Calculated properties

Calculations on Rb2CuAuCl2Br4 in I4/mmm with r2SCAN meta-GGA yield a lattice constant a of 7.493 Å and a unit-cell parameter c of 10.71 Å. With r2SCAN meta-GGA, we obtain for a Br substitutional on O in Sr4IrO6 in R-3c (1-in-24 replacement) a lattice constant a of 9.867 Å, a unit-cell parameter c of 12.02 Å, an average distance from the dopant atom to the nearest neighboring atom of 2.492 Å and a relative change in volume per atom of 3.400 %. Calculations on a Sb substitutional on Bi in Sr2In2Bi2As in C2/m (1-in-8 replacement) with r2SCAN meta-GGA yield a lattice constant a of 12.95 Å, a length of lattice vector b of 4.305 Å, a unit-cell parameter c of 8.591 Å, an average bond length at the dopant site (7 nearest neighbors) of 3.357 Å and a relative change in volume per atom of -0.628 %. Calculations on Au2In2SnBi in R3m with r2SCAN meta-GGA yield a lattice constant a of 4.646 Å, a unit-cell parameter c of 24.52 Å, a calculated density of 10.34 g cm⁻³, a mean nearest-neighbour distance of 2.873 Å and a min. internuclear distance of 2.829 Å. With r2SCAN meta-GGA, we obtain for a Ni substitutional on Pd (site 2 of 3) in Hf3Pd5 in P4/mmm (1-in-20 replacement) a lattice constant a of 3.415 Å, a unit-cell parameter c of 11.69 Å, an average bond length at the dopant site (10 nearest neighbors) of 2.768 Å and a relative change in volume per atom of -0.742 %. With r2SCAN meta-GGA, we obtain for Al substituting for Zn (site 2 of 2) in CdZnO2 in P2 (1 in 6) a lattice constant a of 4.959 Å, a length of lattice vector b of 4.828 Å, a unit-cell parameter c of 7.355 Å, an average bond length at the dopant site (4 nearest neighbors) of 1.789 Å and a relative change in volume per atom of -1.039 %. With r2SCAN meta-GGA, we obtain for a nanosheet of Nb2AgF12 a lattice constant a of 5.092 Å, a length of lattice vector b of 5.510 Å and an out-of-plane distance between the outermost atoms of 7.774 Å. Calculations on Zr substituting for Hf in Hf2MoPt in P4/mmm (1 in 16) with r2SCAN meta-GGA yield a lattice constant a of 3.336 Å, a unit-cell parameter c of 6.489 Å, an average bond length at the dopant site (14 nearest neighbors) of 3.062 Å and a relative change in volume per atom of 0.167 %. With r2SCAN meta-GGA, we obtain for Ti substituting for Zr (site 3 of 3) in Zr5Ru in P4/mmm (1 in 20) a lattice constant a of 3.256 Å, a unit-cell parameter c of 11.89 Å, an average bond length at the dopant site (12 nearest neighbors) of 3.159 Å and a relative change in volume per atom of -1.066 %. With r2SCAN meta-GGA, we obtain for CeRuSn in C2/m a lattice constant a of 11.83 Å, a length of lattice vector b of 4.827 Å, a unit-cell parameter c of 5.002 Å, a calculated density of 8.706 g cm⁻³, a mean nearest-neighbour distance of 2.412 Å and a lattice angle β of the conventional cell of 106.0 °. In the lab, it shows a = 11.566, b = 4.748, c = 15.229 Å (monoclinic, tripled CeCoAl-type superstructure, single crystal, 120 K, single-crystal X-ray diffraction, on the paper's own axes). Calculations on CaSn2O4 in Imma with HSE06 hybrid DFT yield a lattice constant a of 6.234 Å, a length of lattice vector b of 7.573 Å and a unit-cell parameter c of 9.153 Å. With r2SCAN meta-GGA, we obtain for B3Si in Imma a lattice constant a of 8.364 Å, a length of lattice vector b of 12.55 Å and a unit-cell parameter c of 6.206 Å. Experimentally, B3Si (Imma) has a = 8.392, b = 12.568, c = 6.213 Å (single crystal, 295 K, single-crystal X-ray diffraction, on the paper's own axes). Calculations on a Pb substitutional on Zn (site 1 of 2) in 4H-ZnS (1-in-16 replacement) with r2SCAN meta-GGA yield a lattice constant a of 3.843 Å, a unit-cell parameter c of 12.73 Å, an average bond length at the dopant site (4 nearest neighbors) of 2.721 Å and a relative change in volume per atom of 3.932 %. Calculations on TaVCr2W2Mo2 in P-4m2 with r2SCAN meta-GGA yield a lattice constant a of 4.356 Å, a unit-cell parameter c of 6.164 Å, a calculated density of 12.72 g cm⁻³, a mean nearest-neighbour distance of 2.656 Å, an average bond length from W to its 8 closest atoms of 2.668 Å and an average bond length from Cr to its 8 closest atoms of 2.668 Å. With HSE06 hybrid DFT, we obtain for Ba5Sb4 in Cmce a lattice constant a of 17.93 Å, a length of lattice vector b of 9.092 Å, a unit-cell parameter c of 9.136 Å, a calculated density of 5.235 g cm⁻³, a mean nearest-neighbour distance of 3.362 Å and a min. internuclear distance of 2.887 Å. In experiments on it, a = 17.749, b = 9.021, c = 9.059 Å (database entry's cell, on the paper's own axes). In experiments on Ba5Sb4 (Gd5Si4 type, Pnma), the density is 5.37 g/cm³ (X-ray density, X-ray diffraction). With r2SCAN meta-GGA, we obtain for a Pb substitutional on Al in PtAuAl4 in P4/mmm (1-in-16 replacement) a lattice constant a of 4.235 Å, a unit-cell parameter c of 6.066 Å, an average bond length at the dopant site (10 nearest neighbors) of 2.938 Å and a relative change in volume per atom of 2.966 %. Calculations on a Ge substitutional on Bi in BiInO3 in R3c (1-in-8 replacement) with r2SCAN meta-GGA yield a lattice constant a of 5.844 Å, a unit-cell parameter c of 14.67 Å, an average bond length at the dopant site (6 nearest neighbors) of 2.296 Å and a relative change in volume per atom of -0.226 %. With r2SCAN meta-GGA, we obtain for ZrTe in P-6m2 a lattice constant a of 3.806 Å and a unit-cell parameter c of 3.868 Å. Measurements on it find a = 3.76, c = 3.86 Å (powder). With r2SCAN meta-GGA, we obtain for Ca2BiS in R-3m a lattice constant a of 4.078 Å, a unit-cell parameter c of 23.20 Å, a calculated density of 4.788 g cm⁻³, a mean nearest-neighbour distance of 2.957 Å and a min. internuclear distance of 2.857 Å. With r2SCAN meta-GGA, we obtain for Al substituting for Ga (site 6 of 8) in Ga8P7As in P3m1 (1 in 24) a lattice constant a of 3.862 Å, a unit-cell parameter c of 25.48 Å, an average bond length at the dopant site (4 nearest neighbors) of 2.387 Å and a relative change in volume per atom of 0.214 %. With r2SCAN meta-GGA, we obtain for a Pt substitutional on Cu (site 2 of 3) in Co3Ag2Cu3 in P3m1 (Pt doping level: 8.33%) a lattice constant a of 2.634 Å, a unit-cell parameter c of 17.31 Å, an average bond length at the dopant site (12 nearest neighbors) of 2.619 Å and a relative change in volume per atom of 0.986 %. Calculations on o-HfO2 in Pca21 with HSE06 hybrid DFT yield a lattice constant a of 5.245 Å, a length of lattice vector b of 5.034 Å and a unit-cell parameter c of 5.061 Å. Calculations on a Hf substitutional on Ti in ramsdellite-type TiO2 (1-in-8 replacement) with r2SCAN meta-GGA yield a lattice constant a of 9.507 Å, a length of lattice vector b of 2.997 Å, a unit-cell parameter c of 4.917 Å, an average bond length at the dopant site (6 nearest neighbors) of 2.065 Å and a relative change in volume per atom of 3.009 %. With r2SCAN meta-GGA, we obtain for Mn3FeP2 in Pm (remark: doubtful) a lattice constant a of 6.035 Å, a length of lattice vector b of 3.555 Å and a unit-cell parameter c of 6.744 Å. Calculations on Sr3SeF3 in R-3 with HSE06 hybrid DFT yield a lattice constant a of 7.305 Å and a unit-cell parameter c of 21.10 Å. Calculations on an Au substitutional on Cu (next to 3 Co and 9 Cu) in CoCu in R-3m (Au doping level: 25%) with r2SCAN meta-GGA yield a lattice constant a of 2.592 Å, a unit-cell parameter c of 50.09 Å, an average bond length at the dopant site (12 nearest neighbors) of 2.693 Å and a relative change in volume per atom of 9.245 %. With r2SCAN meta-GGA, we obtain for La substituting for Sr in BaSrNCl in R3m (1 in 7) a lattice constant a of 3.964 Å, a unit-cell parameter c of 22.08 Å, an average bond length at the dopant site (3 nearest neighbors) of 2.418 Å and a relative change in volume per atom of -0.924 %. With DFT (PBEsol), we obtain for W2Rh3Co3 in P-6m2 a lattice constant a of 5.296 Å and a unit-cell parameter c of 4.171 Å. Calculations on a S substitutional on O in LaYO3 in P6/mmm (1-in-18 replacement) with r2SCAN meta-GGA yield a lattice constant a of 6.212 Å, a unit-cell parameter c of 6.375 Å, an average bond length at the dopant site (4 nearest neighbors) of 2.750 Å and a relative change in volume per atom of 2.075 %. Calculations on SrFeCoSi2 in I-4m2 with DFT (PBEsol) yield a lattice constant a of 3.954 Å, a unit-cell parameter c of 10.27 Å, a calculated density of 5.346 g cm⁻³, a mean nearest-neighbour distance of 2.431 Å and a min. internuclear distance of 2.244 Å. With r2SCAN meta-GGA, we obtain for Mo2RuCu in P4mm a lattice constant a of 3.181 Å, a unit-cell parameter c of 5.611 Å, a calculated density of 10.43 g cm⁻³, a mean nearest-neighbour distance of 2.626 Å and a min. internuclear distance of 2.606 Å. With DFT (PBEsol), we obtain for a Bi substitutional on Te in UAsTe in P4/nmm (1-in-8 replacement) a lattice constant a of 4.083 Å, a unit-cell parameter c of 8.616 Å, an average bond length at the dopant site (5 nearest neighbors) of 3.144 Å and a relative change in volume per atom of 0.129 %.